{"formula": "hexavanadium tridecaoxide", "sg": "C2/m", "xc": "DFT-PBE", "lattice constant a [Å]": 11.94, "lattice constant b [Å]": 3.680, "lattice constant c [Å]": 10.25, "density [g/cm³]": 3.856, "mean distance to the nearest neighbour [Å]": 1.763, "β of the conventional cell [°]": 100.7, "measured": "a = 11.922, b = 3.68, c = 10.138 Å (on the paper's own axes), density = 3.9 g/cm³ (monoclinic)"}
{"formula": "AlLa₂O₆Sc", "sg": "Fm3̄m", "xc": "DFT (r2SCAN)", "lattice constant a [Å]": 7.823, "density [g/cm³]": 6.185, "mean distance to the nearest neighbour [Å]": 2.068}
{"formula": "BaO₆SrZr₂", "sg": "Fm3̄m", "case": "under 16 GPa", "xc": "DFT-PBEsol", "lattice constant a [Å]": 8.094, "density [g/cm³]": 6.305, "mean distance to the nearest neighbour [Å]": 2.191, "shortest distance from Sr to its first shell of neighbours [Å]": 2.862, "longest distance from Sr to its first shell of neighbours [Å]": 2.862, "change in volume [%]": -7.831}
{"formula": "GeO₂Pd", "sg": "R3̄m", "case": "(0001) plane strained biaxially by +2.4%", "xc": "DFT-PBEsol", "lattice constant a [Å]": 3.050, "lattice constant c [Å]": 18.45, "density [g/cm³]": 7.071, "mean distance to the nearest neighbour [Å]": 2.038, "shortest distance from Ge to its first shell of neighbours [Å]": 2.028, "longest distance from Ge to its first shell of neighbours [Å]": 2.028}
{"formula": "ZnV2O6", "sg": "C2", "xc": "DFT-PBEsol", "lattice constant a [Å]": 9.836, "lattice constant b [Å]": 3.617, "lattice constant c [Å]": 6.729, "density [g/cm³]": 3.674, "mean distance to the nearest neighbour [Å]": 1.735, "β of the conventional cell [°]": 96.16, "measured": "density = 4350 kg/m³, or 4.35 g/cm³"}
{"formula": "SiSn", "sg": "P3m1", "case": "(0001) plane strained biaxially by +3%", "xc": "DFT-PBE", "lattice constant a [Å]": 4.386, "lattice constant c [Å]": 10.50, "density [g/cm³]": 4.182, "mean distance to the nearest neighbour [Å]": 2.616, "shortest distance from Si to its first shell of neighbours [Å]": 2.602, "longest distance from Si to its first shell of neighbours [Å]": 2.670}
{"formula": "Bi₄SnTe₇", "sg": "P3̄m1", "xc": "rev-vdW-DF2", "lattice constant a [Å]": 4.438, "lattice constant c [Å]": 24.14, "density [g/cm³]": 7.454, "mean distance to the nearest neighbour [Å]": 3.125, "shortest distance from Bi to its first shell of neighbours [Å]": 3.087, "longest distance from Bi to its first shell of neighbours [Å]": 3.281, "measured": "a = 4.4, c = 23.981 Å (powder, X-ray diffraction)"}
{"formula": "Hf3N4", "sg": "Fd-3m", "xc": "DFT-PBEsol", "remark": "doubtful", "lattice constant a [Å]": 8.984}
{"formula": "Ge₄Si₃Sn₃", "sg": "R3m", "xc": "DFT-PBEsol", "lattice constant a [Å]": 4.152, "lattice constant c [Å]": 50.84, "density [g/cm³]": 4.797, "mean distance to the nearest neighbour [Å]": 2.500, "shortest distance from Si to its first shell of neighbours [Å]": 2.383, "longest distance from Si to its first shell of neighbours [Å]": 2.594}
{"formula": "Fe₂O₈Te₃", "sg": "C2/c", "xc": "PBE+U", "lattice constant a [Å]": 12.83, "lattice constant b [Å]": 5.418, "lattice constant c [Å]": 11.91, "β of the conventional cell [°]": 97.30}
{"formula": "Cu₃O₂Se", "sg": "P6̄m2", "case": "under 7.5 GPa", "xc": "DFT-PBEsol", "lattice constant a [Å]": 3.402, "lattice constant c [Å]": 15.14, "density [g/cm³]": 6.600, "mean distance to the nearest neighbour [Å]": 1.912, "shortest distance from Se to its first shell of neighbours [Å]": 1.828, "longest distance from Se to its first shell of neighbours [Å]": 1.828}
{"formula": "KLaO₂", "sg": "P6₃/mmc", "xc": "DFT-PBEsol", "lattice constant a [Å]": 3.745, "lattice constant c [Å]": 14.30, "density [g/cm³]": 4.014, "mean distance to the nearest neighbour [Å]": 2.441, "shortest distance from La to its first shell of neighbours [Å]": 2.439, "longest distance from La to its first shell of neighbours [Å]": 2.439, "measured": "KLaO2 (α-NaFeO2 type, R-3m): density = 4.72 g/cm³ (X-ray density)"}
{"formula": "Sm3NiCrO8", "sg": "P-1", "xc": "PBE+U", "lattice constant a [Å]": 5.681, "lattice constant b [Å]": 7.037, "lattice constant c [Å]": 8.976}
{"formula": "AlGa₅N₆", "sg": "Cm", "case": "(001) plane strained biaxially by -2.4%", "xc": "DFT-PBEsol", "lattice constant a [Å]": 11.40, "lattice constant b [Å]": 3.094, "lattice constant c [Å]": 7.652, "density [g/cm³]": 5.851, "mean distance to the nearest neighbour [Å]": 1.907, "shortest distance from Al to its first shell of neighbours [Å]": 1.879}
{"formula": "Hf₂N₂O", "sg": "C2/c", "case": "(001) plane strained biaxially by -3%", "xc": "DFT (r2SCAN)", "lattice constant a [Å]": 9.226, "lattice constant b [Å]": 5.222, "lattice constant c [Å]": 5.793, "density [g/cm³]": 11.13, "mean distance to the nearest neighbour [Å]": 2.046, "shortest distance from O to its first shell of neighbours [Å]": 2.086}
{"formula": "Cd₂MoO₇Si", "sg": "Cm", "case": "under uniaxial strain of -3% in the [010] direction", "xc": "DFT-PBEsol", "lattice constant a [Å]": 6.650, "lattice constant b [Å]": 8.873, "lattice constant c [Å]": 5.132, "density [g/cm³]": 5.124, "mean distance to the nearest neighbour [Å]": 1.795, "shortest distance from Mo to its first shell of neighbours [Å]": 1.773}